Calculated properties

When PdAuSn2 (space group P-3m1) is calculated with r2SCAN, the density is 10.54 g/cm³, the energy above competing phases is -11 meV/atom, the cohesive energy is 3.84 eV/atom and the states at Fermi level is 0.32 per eV per atom. When CrVO4 (space group Cc) is calculated with r2SCAN+U+rVV10 fit to orders, Monte Carlo, the Curie temperature by the fit to orders is 74 K. When Mn2F5 (space group C2/c) is calculated with r2SCAN+U+rVV10, the largest atomic moment is 4.10 μB, the magnetisation is 1.14 T and the lead of parallel spins over the best other order is 9 meV per magnetic atom. We ran r2SCAN+rVV10 on ordered Ba0.5Ca0.5I2 (space group C2/m) and found that its energy of formation is -1.90 eV per atom. When WRe2C (space group P-6m2) is calculated with r2SCAN, the volume is 12.7 Å³ per atom. When NaZr2VF11 (space group C2/m) is calculated with r2SCAN, the density is 3.57 g/cm³, the energy above competing phases is -6 meV/atom and the cohesive energy is 5.52 eV/atom. We ran r2SCAN+rVV10 on Mg2ScAlSe5 (space group P3m1) and found that its energy of formation is -1.47 eV per atom. We ran r2SCAN+U+rVV10 on MgTiSeCl3 (space group P-3m1) and found that its volume is 22.5 Å³ per atom. When BeZr2O2N2 (space group P21212) is calculated with HSE06, the calculated least direct gap is 3.96 eV. When Hf5Ga3 (space group P63/mcm) is calculated with PBE, the shear modulus is 63 GPa and the Young's modulus is 162 GPa. When SiO2 (P42/mnm) is measured, the optical gap is 8.75 eV (single crystal, 290 K, optical absorption threshold). We ran G0W0@r2SCAN on alpha-quartz SiO2 (space group P3221) and found that its least direct gap by G0W0 from r2SCAN is 10.06 eV and its excess of the least direct gap over the band gap by G0W0 from r2SCAN is 0.31 eV. We ran r2SCAN+rVV10 on NaFeF4 (space group C2) and found that its calculated band gap is 1.87 eV. We ran r2SCAN+rVV10 on Ca2CuFeO4 (space group Imma) and found that its volume is 13.8 Å³ per atom. We ran HSE06+D3 on Pd2TeS6 (space group P-1) and found that its calculated least direct gap is 1.38 eV, its density is 5.04 g/cm³ and its energy above competing phases is 105 meV/atom. We ran PBE on Fe2Hf5O13 (space group Cm) and found that its volume is 13.8 Å³ per atom. We ran r2SCAN+rVV10 on NbF4 (space group Immm) and found that its volume is 13.4 Å³ per atom. We ran r2SCAN on LaAcNiO4 (space group I4mm) and found that its largest atomic moment is 1.51 μB, its magnetisation is 0.00 T and its lead of parallel spins over the best other order is -179 meV per magnetic atom. When Hg4CdO5 (space group Imm2) is calculated with DD-r2SCANH with spin-orbit coupling, the excess of the least direct gap over the band gap by DD-r2SCANH is 0.13 eV. When Ba2CoGeO6 (space group C2) is calculated with r2SCAN+U, the density is 6.07 g/cm³. We ran r2SCAN+U on 6H-CsMnF3 and found that its energy of formation is -3.02 eV per atom. When NaGa2H7 (space group C2/c) is calculated with r2SCAN, the density is 1.86 g/cm³ and the cohesive energy is 2.35 eV/atom. We ran r2SCAN+rVV10 on RaSrSF2 (space group P4/nmm) and found that its volume is 22.7 Å³ per atom. When thortveitite-type In2Si2O7 (start: r²SCAN) is calculated with GW (G0W0@r2SCAN), the calculated band gap is 5.66 eV. We ran r2SCAN on Hf3Pd4 (space group R-3) and found that its volume is 17.6 Å³ per atom. When RbPdCrF6 (space group Imma) is calculated with r2SCAN+U fit to orders, mean field, the mean-field Curie temperature by the fit to orders is 101 K. We ran PBE on TbMg2 Laves phase (remark: 4f levels left out) and found that its calculated band gap is 0.00 eV. We ran derived from the RPA on formation and cohesion (on PBEsol's orbitals) on YNiB4 (space group I4/mmm) and found that its heat of formation per weight by the RPA is 1.799 kJ/g. We ran r2SCAN on Cs4C5O11(CO3) (space group P1) and found that its energy of formation is -1.60 eV per atom. We ran r2SCAN+U on RbCrHfF7 (space group Cm) and found that its density is 4.97 g/cm³ and its energy above competing phases is 38 meV/atom. We ran PBE on NbPt2 (space group Cmcm) (no spin) and found that its energy of formation is -0.69 eV per atom. We ran r2SCAN on Ba3(ClO4)2Cl4 (space group Imm2) and found that its energy of formation is -1.53 eV per atom. When SrB2OF6 (space group C2/c) is calculated with PBE, the volume is 12.3 Å³ per atom.